Calculated properties

formula; space group; system; theory; remark; result; observed
CoNiAgCuSn₄; Pm, monoclinic; (2,2) superlattice; PW91; doubtful: the k-mesh, or the interpolation on it, may be too coarse; electronic DOS in a window of about ±0.4 eV centered on the Fermi energy 0.501 states/eV per atom; -
ZrTiCr2N4; P4/mmm; 1 + 1 superlattice; GGA-PBEsol; -; "electronic DOS in a window of about ±0.4 eV centered on the Fermi energy 0.412 states/eV per atom; spin polarisation in the vicinity of the Fermi level 14.55 %; highest spin moment of any atom 2.424 Bohr magnetons"; -
MnNi₃Al₄; P4/mmm, tetragonal; -; GGA-PBE; -; "electronic DOS in a window of about ±0.4 eV centered on the Fermi energy 0.463 states/eV per atom; spin polarisation in the vicinity of the Fermi level -13.00 %; highest spin moment of any atom 2.000 Bohr magnetons"; -
NbMoCr₂Al₂C₂; P3m1, trigonal; (2,2) superlattice; GGA-PBEsol; doubtful: differences from other cells or methods may come from unequal k-meshes, smearings or other settings; electronic DOS in a window of about ±0.4 eV centered on the Fermi energy 0.665 states/eV per atom; -
ordered PtGe₀.₅Si₀.₅; Pmc2₁, orthorhombic; -; vdW-DF-cx; -; electronic DOS in a window of about ±0.4 eV centered on the Fermi energy 0.259 states/eV per atom; -
PdPt; P4/mmm, tetragonal; (3,3) superlattice; GGA-PBEsol; doubtful; electronic DOS in a window of about ±0.4 eV centered on the Fermi energy 1.546 states/eV per atom; -
ordered Zr₀.₅Ti₀.₅Si; P2₁/m, monoclinic; (2,2) superlattice; GGA-PBE; doubtful: the average over energy may be far from the value at the Fermi level itself, and can even change the other way; electronic DOS in a window of about ±0.4 eV centered on the Fermi energy 0.368 states/eV per atom; -
Au2CuIn; Pmmm; -; DFT-LDA; -; electronic DOS in a window of about ±0.4 eV centered on the Fermi energy 0.296 states/eV per atom; -
tetragonal tungsten disilicide; I4/mmm, tetragonal; -; DFT-LDA; -; "electronic DOS in a window of about ±0.4 eV centered on the Fermi energy 0.122 states/eV per atom; Voigt–Reuss–Hill shear modulus 205.2 GPa; isotropic Young's modulus in the Voigt–Reuss–Hill (VRH) scheme 478.8 GPa; C11 457.0 GPa; C12 128.0 GPa; C13 103.4 GPa"; shear modulus = 204 GPa, Young's modulus = 468 GPa, C11 = 442.8 GPa, C12 = 121.7 GPa, C13 = 81 GPa
Be₄CuCd; F4̄3m, cubic; -; PW91; doubtful; electronic DOS in a window of about ±0.4 eV centered on the Fermi energy 0.157 states/eV per atom; -
NbWRe; Cmme, orthorhombic; (2,2) superlattice; GGA-PBEsol; -; electronic DOS in a window of about ±0.4 eV centered on the Fermi energy 0.595 states/eV per atom; -
ordered GaP₀.₅Sb₀.₅; R3m, rhombohedral; -; r2SCAN meta-GGA; -; electronic DOS in a window of about ±0.4 eV centered on the Fermi energy 0.043 states/eV per atom; -